WC gives rhombohedral bismuth iron oxide (BiFeO$_3$) (R3c, no. 161) (+1.5% biaxial strain in the (0001) plane) (remark: not the ground state) a mean density of states in a window of roughly ±0.2 eV centred on E$_F$ of 0.551 states/eV per atom, a degree of spin polarisation around E$_F$ of -49.36 % and a largest on-site spin moment of 3.026 μB. When BiFeO3 (R3c) is measured, the ordered moment is 3.9 μB (for Fe, give or take 0.2, including the spin that spreads onto neighbouring oxygen, at 5 K, by inelastic neutron scattering, on a single crystal). SevenNet-l3i5 (machine-learned potential) gives cubic Au$_8$S (F$\bar{4}$3m, no. 216) (at 6 GPa) a volume per atom of 19.4 Å³/atom. DFT-LDA predicts that PbSnS2 (P3m1) has a volume per atom of 29.4 Å³/atom. HSE06@PBE predicts that trigonal Ca$_3$SnBr$_8$ (P3m1, no. 156) has a calculated bandgap energy of 3.08 eV.